First-principles data

Compound, Space group, Case, Theory, Result, expt.
LaAlO3, "Imma, orthorhombic", at 3 GPa, GGA-PBEsol, unit-cell edge length a 5.313 Å; b-axis length 7.502 Å; length of lattice vector c 5.335 Å; volumetric mass density 6.681 g/cm³; mean NN distance 2.001 Å; shortest bond length from Al to its first coordination sphere 1.888 Å, "LaAlO3 (pseudocubic perovskite, R-3c) at ambient pressure: density = 6.51 g/cm³ (single crystal, 298 K)"
ordered Si0.5Ge2.5N4, "Pm, monoclinic", "+3% biaxial strain in the (001) plane, other dimensions held", PBEsol+D3(BJ), directional harmonic mean hole mass ⟨1/m_h*⟩⁻¹ 1.273 m0, -
alpha-GaAsO4, "P3121, trigonal", +2% biaxial strain in the (0001) plane, GGA-PBE, unit-cell edge length a 5.217 Å; length of lattice vector c 11.53 Å; volumetric mass density 3.824 g/cm³; mean NN distance 1.741 Å; shortest bond length from O to its first coordination sphere 1.716 Å; maximum first-shell O–neighbour separation r_max 1.861 Å, "unstrained GaAsO4 (P3121): a = 4.997, c = 11.386 Å (experimental value quoted from Cambon et al.); unstrained GaAsO4 (hexagonal, P3121): density = 4.2 g/cm³"
antiperovskite Co3SnC, -, -2.4% biaxial strain in the (001) plane, GGA-PBE, average DOS within approximately ±0.2 eV of the Fermi level 0.794 states/eV per atom; spin polarization near the Fermi level -12.63 %; maximum atom-resolved spin moment 0.617 μ_B; total energy per atom referenced to zero strain 16.69 meV atom⁻¹; mean in-plane normal stress in the tension-positive convention -10.17 GPa, -
Ge5Si, "P3m1, trigonal", -, GW (G0W0@PBEsol), computed lowest direct band-gap energy E_dir 0.970 eV, -
Ca3In, "Fm-3m, cubic", "+1.5% biaxial strain in the (111) plane, other dimensions held", r²SCAN, average DOS within approximately ±0.2 eV of the Fermi level 0.656 states/eV per atom; mean Fermi velocity ⟨v_F⟩ 4.396 10⁵ m/s; total energy per atom referenced to zero strain 3.186 meV atom⁻¹; mean in-plane normal stress in the tension-positive convention 0.984 GPa, -
SrBF4I, "F-43m, cubic", -, GGA-PBE, E_f -2.74 eV per atom, -
In4GeO8, C2/m, -, r²SCAN, volumetric mass density 6.332 g/cm³; mean NN distance 2.006 Å; unit-cell edge length a 12.95 Å; b-axis length 3.239 Å; length of lattice vector c 10.20 Å; conventional unit-cell parameter β 126.0 degrees, -
Sn5As3, R3m, -, GGA-PBEsol, average DOS within approximately ±0.2 eV of the Fermi level 0.568 states/eV per atom, -
ThAu, "Cmcm, orthorhombic", +1% biaxial strain in the (001) plane, GGA-PBEsol, volume 25.3 Å³ per atom, -
vacancy-ordered double perovskite Rb2SnCl6, Fm-3m, -, GGA-PBEsol, volume 28.3 Å³ per atom, volume = 28.94 Å³/atom (diffraction)
ordered Sn0.75Ge0.25Te, "R3m, rhombohedral", -2.4% uniaxial strain along [11-20], PET-MAD-S 1.6 (machine-learned potential), volume 32.0 Å³ per atom, -